Calculated properties

orthorhombic BeZn4SeTe4 (Imm2, #44) was studied in r²SCAN, where its lowest q = 0 optical phonon frequency ν_opt (minus sign if imaginary) equals 46.14 cm^-1, its direction-averaged optical dielectric constant equals 7.394 and its mean long-wavelength refractive index equals 2.719. rhombohedral CaReF6 (R-3, #148) was studied in PBEsol, where its B0 equals 7 GPa. cubic MgNi3S4 (P-43m, #215) ([001]–[110] shear strain: +3%) was studied in PBEsol+DMFT, where its largest screened d-shell local moment in the paramagnetic phase equals 0.215 μ_B, its largest instantaneous d-shell moment m_inst equals 1.109 μ_B and its effective mass enhancement equals 1.507. Within PBEsol, Co2NiSn2 (R3m) is found to have a D(E) averaged from about 0.2 eV below to about 0.2 eV above EF of 0.723 states/eV per atom, an elastic modulus C11 of 269.7 GPa, an elastic modulus C12 of 130.5 GPa, an elastic modulus C13 of 108.6 GPa, an elastic modulus C33 of 183.1 GPa and an elastic modulus C44 of 31.52 GPa. Within HSE06, cubic Pd3Rh (Pm-3m, #221) (cell parameters taken from Pd3Ag) is found to have a calculated electronic band gap of 0.00 eV. Within LDA, InSnSe3 (P-31m) is found to have a heat of formation of -0.35 eV atom⁻¹. Within PBEsol, wurtzite GaAs (-3% (11-20) biaxial strain) is found to have a cell volume per atom of 22.1 Å3/atom. As measured, unstrained GaAs (F-43m) has a volume of 22.59 Å³/atom (diffraction). ThCr2Si2-type LaCo2P2 (4 GPa) was studied in PBEsol (remark: without LO-TO splitting), where its highest optical phonon frequency at Γ equals 396 cm^-1. Experiment gives LaCo2P2 (I4/mmm) at ambient pressure a highest zone-centre phonon of 347.6 cm⁻¹ (single crystal, Raman). orthorhombic FePd (Fddd, #70) was studied in EAM (force field), where its highest Γ-point phonon frequency of the simulation cell equals 236.2 cm^-1. Within AM05, tetragonal Ag2TeI4 (I4/m, #87) (+1.6% (100) biaxial strain) (remark: without LO-TO splitting) is found to have a highest optical phonon frequency at Γ of 139 cm^-1. orthorhombic GeSe (-1% uniaxial strain parallel to [010]) was studied in LDA (remark: without LO-TO splitting), where its highest optical phonon frequency at Γ equals 220 cm^-1. In the lab, unstrained GeSe (gamma, hexagonal layered, P63mc) shows a highest zone-centre phonon of 269 cm⁻¹ (Raman spectroscopy). Within r²SCAN, RbAsCl3F (P1) (remark: without LO-TO splitting) is found to have a highest optical phonon frequency at Γ of 620 cm^-1. Within HISS+SOC, rhombohedral CdZn4Se2Te3 (R3m, #160) is found to have a calculated electronic band gap of 1.15 eV. tetragonal BeAl2Se4 (I-4, #82) was studied in PET-OMat-S (machine-learned potential), where its shear modulus (VRH average) equals 28.32 GPa, its Hill-averaged Young's modulus equals 70.12 GPa, its elastic modulus C11 equals 67.16 GPa, its elastic modulus C12 equals 34.97 GPa, its elastic modulus C13 equals 31.03 GPa and its elastic modulus C33 equals 72.79 GPa. ScAlN2 (Pmmn) (+3% uniaxial strain along [100]) was studied in r²SCAN, where its cell volume per atom equals 10.1 Å3/atom. Within r²SCAN, tetragonal YZrN2 (P4/mmm, #123) is found to have an electron-phonon resistivity at 300 K of 18.8 μΩ·cm. Within MS0, orthorhombic BaCa2O3 (Immm, #71) is found to have a heat of formation of -2.87 eV atom⁻¹. tetragonal CuGaSnTe4 (I-4, #82) was studied in PBEsol, where its B0 equals 31 GPa. Within MACE-MPA-0 (machine-learned potential), monoclinic Ba2SnTe3 (C2/m, #12) is found to have a cell volume per atom of 40.5 Å3/atom. Within LDA, rhombohedral Ga4Al3P3Sb4 (R3m, #160) is found to have a cell volume per atom of 24.4 Å3/atom. cubic NaRbTe (F-43m, #216) was studied in PBEsol, where its Poisson's ratio from the Hill-averaged bulk and shear moduli equals 0.400 and its longitudinal sound velocity vl (polycrystalline) equals 2.509 km s⁻¹. Within r²SCAN, tau-MnAl (P4/mmm, #123) (biaxially strained by -2.4% in the (110) plane, cell otherwise fixed) is found to have a lowest q = 0 optical phonon frequency ν_opt (minus sign if imaginary) of 289.8 cm^-1. cubic MnAu2Ga (Fm-3m, #225) (cell parameters taken from MnCu2Ga) was studied in LDA, where its magnetic moment per atom equals 0.76 μB/atom. Within r²SCAN, tetragonal Sc3Zn2Cd (P4/mmm, #123) (cell parameters taken from Sc3Zn2In) is found to have a phonon contribution to the basal-plane electrical resistivity at 300 K of 28.01 μΩ·cm, a phonon-limited electrical resistivity ρc at 300 K of 28.71 μΩ·cm, an electron-phonon coupling constant λ of 0.309 and an electron mean free path λ (300 K) of 4.972 nm. Within PET-OMAD-S (machine-learned potential), Hg5Se4Te (R3m) is found to have a cell volume per atom of 30.0 Å3/atom. Within MACE-MPA-0 (machine-learned potential), MgHfZnGa (Pmmm) (+2.25% biaxial strain in the (010) plane, other dimensions held) is found to have an E_strained − E_unstrained of 9.888 meV atom⁻¹ and an average in-plane stress (tensile positive) of 3.711 GPa. Within PBEsol, tetragonal V2Cr3 (I4/mmm, #139) (+0.5% (110) biaxial strain) is found to have a lowest q = 0 optical phonon frequency ν_opt (minus sign if imaginary) of 134.7 cm^-1. tetragonal KNaMg2As2 (P4mm, #99) was studied in PET-OMat-S (machine-learned potential), where its shear modulus (VRH average) equals 14.67 GPa, its Hill-averaged Young's modulus equals 37.30 GPa, its elastic modulus C11 equals 66.57 GPa, its elastic modulus C12 equals 7.07 GPa, its elastic modulus C13 equals 16.75 GPa and its elastic modulus C33 equals 35.92 GPa. triclinic SrCu2GeS3Se (P1, #1) was studied in PBEsol, where its heat of formation equals -0.77 eV atom⁻¹. trigonal Ba3Al2WO9 (P-3m1, #164) was studied in vdW-DF3-opt1 (remark: doubtful), where its electron band mass equals 1.33 m_e. Within r²SCAN, tetragonal CsGaF4 (P4/mmm, #123) is found to have a cell volume per atom of 16.2 Å3/atom. Within PET-OMat-S (machine-learned potential), monoclinic MgMnSe2 (Cm, #8) (remark: not the ground state; without LO-TO splitting) is found to have a highest optical phonon frequency at Γ of 280 cm^-1.